First-principles data

ZrSnS2Se2, nanosheet, -1.5% biaxial strain in its plane / HSE / calculated energy gap 0.33 eV
hexagonal Co2MoVAs4 (P-6m2) / GGA-PBE / calculated energy gap 0.00 eV
orthorhombic Pb6W2O10Br3Cl (Amm2) / HSE06@PBE / calculated energy gap 3.60 eV
tetragonal ordered W0.5Mo0.5O3 (P4/mmm), at 16 GPa / GGA-PBEsol / calculated energy gap 0.00 eV
MgZn3O4 (P3m1) / HSE06@PBE / calculated energy gap 3.00 eV [expt.: Mg0.25Zn0.75O (alloy, wurtzite, P63mc): band gap 3.8 eV (film, 300 K, optical absorption)]
orthorhombic GaSBr (Pmmn) / HSE / calculated energy gap 2.37 eV
Sc2InAlN4 (Cm), at 2.5 GPa / RPBE / calculated energy gap 1.35 eV
Si3C (P-4m2), +2.4% biaxial strain in the (001) plane / GFN1-xTB (tight binding) / calculated energy gap 0.00 eV